K$_2$Ta$_3$Ru$_8$In$_2$Sn$_5$ [#115] | r²SCAN+rVV10 | bulk modulus B: 33 GPa
CaTi$_2$Nb$_4$N$_{10}$ [#8], compare: mixture | RPBE | V$_{RPBE}$: 12.62 Å^3/atom | E$_{form}$ (GGA-RPBE): -0.896 eV/atom
La2NiSi2 [Cmcm], (010) surface | RPBE (remark: on (010), next to La and Ni, at a higher saddle than the lowest, with the bond at 1.97 Å) | RPBE energy of the N$_2$ dissociation transition state relative to the gas-phase molecule and clean surface: -0.10 eV
CuAlCl$_4$ [#82] | HSE06 | calculated lowest direct bandgap: 4.69 eV | ρ: 2.31 g/cm^3 | E$_{hull}$ (compound itself excluded from the hull): -39 meV/atom; vs experiment: CuAlCl4 (P-42c): optical gap = 4.39 eV (powder, diffuse reflectance)